Computed values

Experimentally, bulk AlSb (phase not stated) has a band gap of 1.6 eV (indirect, conduction minimum at X).
Task: estimate the PBEsol result for the (100) facet of aluminum antimonide [Cmcm, #63] (thickness t = 5.5 Å).
Answer: calculated electronic band gap 0.00 eV

Q: What does HSEsol give for Ge₃Si₃N₈ [C2, #5]?
A: The calculated electronic band gap is 4.43 eV.

Experiment gives bulk PbF2 (CaF2 type, Fm-3m) a band gap of 5.0 eV (approximate).
Q: What does PBE give for the (111) facet of beta-lead(II) fluoride (thickness t = 10.4 Å)?
A: The calculated electronic band gap is 4.17 eV.

Measurements on GaAl2N3 (alloy, P63mc) find a band gap of 4.87 eV (film, optical transmittance and reflectance).
Q: What does RPBE give for the (100) facet of GaAl₂N₃ [Cmc2₁, #36] (thickness t = 14.1 Å)?
A: The calculated electronic band gap is 2.95 eV.

Experiment gives bulk GaN (P63mc) a band gap of 3.3 eV (298 K).
Task: estimate the HSE06@PBE result for the (10-10) surface of wurtzite GaN [P63mc] (11.0 Å film).
Answer: calculated electronic band gap 2.86 eV

Task: estimate the LDA result for the (101̄0) facet of VMoN₂ [P3̄m1, #164] (thickness t = 7.3 Å).
Answer: calculated electronic band gap 0.00 eV

Task: estimate the HSE06 result for NaLiGa₂Te₄ [I4̄, #82].
Answer: calculated electronic band gap 2.44 eV

Task: estimate the PBE+D3(BJ) result for a sheet of SnSeTe [P3m1] (4 layers).
Answer: calculated electronic band gap 0.00 eV

Q: What does HSE06@PBE give for Zn₃TeO₂ [Cmc2₁, #36]?
A: The calculated electronic band gap is 1.17 eV.

Q: What does PBE0@PBE give for the (100) facet of SnGeO₄ [P4̄2₁m, #113] (thickness t = 4.7 Å)?
A: The calculated electronic band gap is 4.63 eV.

Q: What does HSE06 give for Nb₂VN₃ [Pmn2₁, #31]?
A: The calculated electronic band gap is 0.00 eV.

Measurements on SnSSe (alloy, P-3m1) find a band gap of 1.59 eV (nanostructure, diffuse reflectance).
Task: estimate the PBE+D3(BJ) result for SnSSe [Cm, #8].
Answer: calculated electronic band gap 0.73 eV

When ZnSe (P63mc) is measured, the band gap is 2.8 eV (wurtzite, 0 K, direct).
Task: estimate the HSE06@PBE result for wurtzite zinc(II) selenide.
Answer: calculated electronic band gap 2.41 eV

Task: estimate the PBEsol result for an ultrathin sheet of Al₄Ta₃NbTe₁₆.
Answer: calculated electronic band gap 0.00 eV

Task: estimate the PBEsol result for a slab model of the (110) surface of potassium fluoride (~11 Å thick).
Answer: calculated electronic band gap 4.79 eV

Task: estimate the MS2 result for an ultrathin sheet of NbSSe [R3m, #160] (layer count 1).
Answer: calculated electronic band gap 0.00 eV

When bulk RuSi (P213) is measured, the band gap is 0.31 eV (activated resistivity).
Task: estimate the PBE result for the (001) facet of FeSi-type ruthenium monosilicide [P2₁3, #198] (thickness t = 16.6 Å).
Answer: calculated electronic band gap 0.00 eV

Q: What does PBE give for the (010) facet of Y₂ScNbO₇ [Cm, #8] (thickness t = 9.6 Å)?
A: The calculated electronic band gap is 3.67 eV.

Task: estimate the r2SCAN result for BaPbNb₂O₆ [P4/mmm, #123].
Answer: calculated electronic band gap 0.00 eV

Experimentally, bulk InGaP2 (phase not stated) has a band gap of 1.86 eV (lattice-matched to GaAs; varies with ordering).
Q: What does HSE06@PBE give for the (11-20) surface of InGaP2 [P3m1] (4.0 Å film)?
A: The calculated electronic band gap is 2.60 eV.

Q: What does PBE0@PBE give for the (11-20) surface of Mg2PBr [R3m] (16.9 Å film)?
A: The calculated electronic band gap is 2.26 eV.

Q: What does HSE06@PBE give for the (100) facet of HgMg₂SeTe₂ [Imm2, #44] (thickness t = 9.0 Å)?
A: The calculated electronic band gap is 2.24 eV.

Q: What does LDA give for an ultrathin sheet of SnGeSeTe [Pm, #6] (layer count 1)?
A: The calculated electronic band gap is 0.79 eV.

As measured, InP (P63mc) has a band gap of 1.42 eV (nanostructure, 300 K, photoluminescence).
Q: What does r2SCAN give for the (112̄0) facet of wurtzite indium(III) phosphide (thickness t = 4.1 Å)?
A: The calculated electronic band gap is 2.29 eV.